First-principles data

Within DFT (PBEsol), a (110)-oriented monoclinic Al₄Co₃ surface (C2/m, No. 12) (10.9 Å film) is found to have a computed electronic band gap of 0.00 eV.
M'-type O₄TaY was studied in mBJ, where its computed electronic band gap equals 5.22 eV. Experiment gives it a band gap of 5.1 eV (powder, absorption edge and luminescence excitation).
A nanosheet of Ga₆Se₅Te was studied in DFT (PBEsol), where its computed electronic band gap equals 2.00 eV.
Within r2SCAN meta-GGA, a (112̄0)-oriented trigonal AlIn₂Sb₃ surface (P3m1, No. 156) (6.8 Å film) is found to have a computed electronic band gap of 0.44 eV.